Compound & Space group & System & Method & Formation energy [eV per atom] & measured \\
\hline
BaMgSn2Se6 & P21/c & - & r²SCAN+rVV10 & -1.03 & - \\
Cs3Au3Bi2 & Cmce & - & DFT-r2SCAN & -0.48 & - \\
GeSi2P4 & P-3m1 & - & r²SCAN+rVV10 & 0.00 & - \\
CuInO & Pc & - & DFT-r2SCAN & -0.98 & - \\
Be11CN6 & R3 & - & DFT-r2SCAN & -1.01 & - \\
BaCuCdAlSe4 & I-4 & - & r²SCAN+rVV10 & -1.12 & - \\
TaVSbTe6 & P-3 & - & r²SCAN+rVV10 & -0.29 & - \\
Ga2IrO6 & C2 & - & DFT-HSE06 & -1.19 & - \\
ScCoNi3As4 & Pm & - & r²SCAN+rVV10 & -0.50 & - \\
Zn2TiTe4 & P2 & - & r²SCAN+rVV10 & -0.60 & - \\
LiIrZnH6 & F-43m & - & DFT-r2SCAN & -0.24 & - \\
SmMo2Fe10 & Immm & - & DFT-r2SCAN & 0.08 & - \\
Nb2AsP & Pmn21 & - & DFT-PBEsol & -0.81 & - \\
Sc2PdGe & P21/m & - & DFT-r2SCAN & -0.92 & - \\
Mg3B2N4 & P21/m & - & DFT-r2SCAN & -1.06 & - \\
CaNiIn2O5 & Pnma & - & r²SCAN+U & -2.06 & - \\
BaMn2N2 & Immm & - & DFT-r2SCAN & -0.65 & - \\
MgVO2 & I41/amd & - & r²SCAN+U & -2.58 & - \\
Sn2MoO4 & P21/c & - & r²SCAN+rVV10 & -1.72 & - \\
Na2TcPb & P4/mmm & - & DFT-r2SCAN & 0.15 & - \\
orthorhombic cesium perchlorate & - & spin-paired calculation & DFT-r2SCAN & -0.75 & CsClO4 (Pnma): formation enthalpy -443.1 kJ/mol (298.15 K, evaluated thermochemical table) \\
ferroelectric KDP (monopotassium phosphate) & - & - & DFT-r2SCAN & -1.96 & KH2PO4 (I-42d): formation enthalpy -1568.3 kJ/mol (298 K) \\
Ni2ScRuO6 & R3 & - & r²SCAN+U & -1.88 & - \\
Sr2NiGa5Si & Cmcm & - & DFT-r2SCAN & -0.49 & - \\
Ti3Cr2Ga3O & P63/mcm & - & DFT-r2SCAN & -0.96 & - \\
FeGa2Al & P63/mmc & - & DFT-r2SCAN & 0.01 & - \\
Sn2O4Se & P-3m1 & - & r²SCAN+rVV10 & -1.29 & - \\
CsRb3Au4 & R-3m & - & DFT-r2SCAN & -0.27 & - \\
Ag2InAs & F-43m & - & r²SCAN+rVV10 & 0.16 & - \\
alpha-quartz SiO2 & P3221 & - & DFT-r2SCAN & -3.02 & formation enthalpy -910.94 kJ/mol (alpha, 298 K) \\
TlMg2RuO6 & R3 & - & DFT-HSE06 & -1.57 & - \\
Gd2NbO5 & P2/c & - & DFT-r2SCAN & -3.26 & - \\